Computed values

SOGGA predicts that TaNbAsP [No. 7] has a cell volume per atom of 16.1 Å3/atom.
r2SCAN+D3(BJ)-ATM gives CaMgO2 [Pmmn] (+0.8% biaxial strain in the (001) plane) a static relative permittivity of 39.2.
DFT (PBEsol) predicts that Sc<sub>4</sub>HfCu [No. 123] (remark: without LO-TO splitting) has a top zone-centre optical mode of 204 cm⁻¹.
DD-r2SCANH gives AgSc<sub>2</sub>AsSe<sub>2</sub> [No. 119] (ε_[100] = +2%, uniaxial) a computed minimum direct energy gap of 2.646 eV.
HSE06 hybrid DFT predicts that CsRbPtC2 [P3m1] has a cell volume per atom of 28.2 Å3/atom.
DFT-LDA gives LaYO<sub>2</sub>F<sub>2</sub> [No. 99] (remark: doubtful: the cell and its end members may not have kept one structure) an E<sub>mix</sub> (ref. YOF and LaOF, both P4/nmm) of 31.91 meV per atom.
DFT-LDA gives MoP (molybdenum phosphide) [No. 187] (ε_[1-100] = +0.8%, uniaxial) an electronic DOS in a window of about ±0.2 eV centered on the Fermi energy of 0.417 states/eV per atom, an average Fermi velocity of 5.917 10⁵ m/s, an elastic strain energy of 0.877 meV per atom and a longitudinal stress in uniaxial tension (+) or compression (−) of 2.403 GPa.
DFT (PBEsol) predicts that InGa<sub>4</sub>Sb<sub>5</sub> [No. 119] (remark: without LO-TO splitting) has a top zone-centre optical mode of 219 cm⁻¹.
r2SCAN+rVV10 gives Ge<sub>3</sub>O<sub>4</sub> [No. 14] (uniaxial strain ∥ [001]: +1.5%, transverse dimensions constant) an average nearest-neighbour interatomic distance of 1.888 Å, a shortest Ge–neighbor distance in the first coordination shell of 1.880 Å and a longest Ge bond length in the first coordination shell of 1.938 Å.
HISS gives Ag2CdSnS3Se [Cm] an electron band mass of 0.18 mₑ.
optB88-vdW gives Ti<sub>2</sub>Rh<sub>2</sub>AsP [No. 115] a softest optical mode frequency at q = 0 (negative if unstable) of 134.9 cm⁻¹.
r2SCAN meta-GGA predicts that anatase TiO2 [I41/amd] (+1% biaxial strain in the (100) plane) (remark: without LO-TO splitting) has a top zone-centre optical mode of 646 cm⁻¹. Experimentally, unstrained TiO2 (anatase, I41/amd) has a highest zone-centre phonon of 639 cm⁻¹ (powder, Raman).
DFT (PBEsol) gives Sr<sub>3</sub>CaS<sub>4</sub> [No. 221] a softest optical mode frequency at q = 0 (negative if unstable) of 85.27 cm⁻¹, a mean electronic dielectric constant ε<sub>∞</sub> of 4.940, a directionally averaged long-wavelength refractive index of 2.223 and a linear birefringence (e-ray index minus o-ray index) of 0.000.
DFT (PBEsol) gives CoNiGe<sub>2</sub>Si<sub>2</sub> [No. 166] a basal-plane resistivity scaling figure of merit (ρ<sub>0λ</sub>) of 15.33 10⁻¹⁶ Ω m², a ρ<sub>0</sub> × λ (∥ c) of 17.76 10⁻¹⁶ Ω m², an isotropic Poisson ratio (VRH) of 0.319, a longitudinal sound speed in the polycrystalline material of 6.062 km/s, an isotropic aggregate V<sub>S</sub> of 3.126 km/s and a Debye temperature Θ<sub>D</sub> from the average sound velocity of 435.4 K.
r2SCAN meta-GGA predicts that Mo<sub>2</sub>Ge [No. 164] has a formation energy from the elements of 0.16 eV/atom.
WC predicts that TaNO [No. 12] has a cell volume per atom of 13.4 Å3/atom. As measured, TaNO (C2/m) has a volume of 13.51 Å³/atom (diffraction).
r2SCAN+rVV10 predicts that Pd<sub>6</sub>Au<sub>2</sub>CdAg<sub>3</sub> [No. 107] has an electronic DOS in a window of about ±0.4 eV centered on the Fermi energy of 0.490 states/eV per atom.
TM predicts that Sr<sub>2</sub>CdIn<sub>3</sub> [No. 8] (remark: doubtful: it includes the strain energy of another functional's geometry) has a formation energy from the elements of -0.44 eV/atom.
r2SCAN meta-GGA predicts that Ca<sub>2</sub>PtO<sub>4</sub> [No. 74] has an electron band mass of 1.06 mₑ.
DFT (PBEsol) gives RbAgS [No. 187] a cell volume per atom of 26.2 Å3/atom.
PET-MAD-S 1.6 (machine-learned potential) predicts that Sc<sub>2</sub>GeS [No. 166] has a shear modulus (VRH average) of 48.91 GPa, an aggregate Young's modulus Y (VRH) of 122.0 GPa, a c<sub>11</sub> of 135.1 GPa, a c<sub>12</sub> of 37.44 GPa, a c<sub>13</sub> of 62.93 GPa and a c<sub>33</sub> of 127.6 GPa.
MACE-MPA-0 (machine-learned potential) gives YScO<sub>4</sub> [No. 8] (-1% equibiaxial strain in (010)) an elastic strain energy of 1.462 meV per atom and an average in-plane normal stress (+ tensile, − compressive) of -1.917 GPa.
PET-OMAD-S (machine-learned potential) predicts that In<sub>3</sub>Ga<sub>2</sub>P<sub>4</sub>Sb [No. 160] (+0.8% equibiaxial strain in (0001)) has a softest optical mode frequency at q = 0 (negative if unstable) of 28.68 cm⁻¹.
DFT (PBEsol) gives TiSi4C5 [Imm2] (remark: doubtful) a static relative permittivity of 14.1.
MACE-MPA-0 (machine-learned potential) gives Hf<sub>2</sub>Ti<sub>2</sub>CN<sub>2</sub> [No. 44] a shear modulus (VRH average) of 137.7 GPa, an aggregate Young's modulus Y (VRH) of 345.4 GPa, an isotropic Poisson ratio (VRH) of 0.254, a longitudinal sound speed in the polycrystalline material of 6.655 km/s, an isotropic aggregate V<sub>S</sub> of 3.819 km/s and a Debye temperature Θ<sub>D</sub> from the average sound velocity of 545.9 K.
DFT-LDA gives Ta<sub>2</sub>NbSi [No. 40] a computed E<sub>gap</sub> of 0.00 eV.
DFT (PBEsol) predicts that ZnHgTe<sub>2</sub> [No. 156] (+3% biaxial strain parallel to (11-20), zero out-of-plane strain) (remark: without LO-TO splitting) has a top zone-centre optical mode of 164 cm⁻¹.
DFT (PBEsol) predicts that Sr2Y3ScO8 [Pmn21] has a bulk modulus K of 123 GPa.
TASK gives CaMg<sub>2</sub>PAs [No. 156] an electron band mass of 0.44 mₑ.
HSE06 hybrid DFT predicts that WPtRh [No. 129] has a cell volume per atom of 14.8 Å3/atom.
r2SCAN meta-GGA predicts that LiLu<sub>2</sub>NbO<sub>6</sub> [No. 146] has a formation energy from the elements of -3.30 eV/atom.
r2SCAN meta-GGA predicts that CsRb<sub>2</sub>MgI<sub>5</sub> [No. 71] (remark: doubtful) has a harmonic mean of the directional hole effective masses of 1.477 mₑ.